Calculated properties

According to r2SCAN+rVV10, C₁₀H₆B₂N₄F₄ (No. 12) has an atomic volume of 10.1 A^3/atom. In the lab, it shows a volume of 11.02 Å³/atom (295 K, diffraction).

At the r2SCAN level, Ti5Sb3Se (P63/mcm) shows an atomic volume of 18.4 A^3/atom.

According to r2SCAN, Ca₇GeN₆ (No. 60) has an atomic volume of 15.6 A^3/atom. In the lab, Ca7GeN6 (Pbcn) shows a volume of 15.71 Å³/atom (200 K, diffraction).

According to r2SCAN, GaV₆Ti (No. 38) has an atomic volume of 14.1 A^3/atom.

At the r2SCAN level, PdNi₂Si₂ (No. 12) shows an atomic volume of 12.2 A^3/atom.

At the r2SCAN level, Lu-123 (Cu₃LuBa₂O₇) shows an atomic volume of 13.1 A^3/atom.

According to r2SCAN, Hg₂PbF₈ (No. 121) has an atomic volume of 14.6 A^3/atom.

At the r2SCAN level, Cr2CoIr5 (Amm2) shows an atomic volume of 13.4 A^3/atom.